DFT results

According to PBE, Al$_2$CsI$_7$ in I4$_1$md has a cell volume per atom of 164.4 Å^3/atom. In the lab, Pb9Rb4 (P21/m) shows a volume of 40.26 Å³/atom (diffraction). At the r2SCAN level, Pb$_9$Rb$_4$ in I4mm shows a cell volume per atom of 43.6 Å^3/atom. According to r2SCAN+U, NiC$_2$O$_4$ in P2$_1$/c has a cell volume per atom of 9.8 Å^3/atom. According to r2SCAN, AuPtPd$_2$ in R$\bar{3}$m has a cell volume per atom of 15.6 Å^3/atom.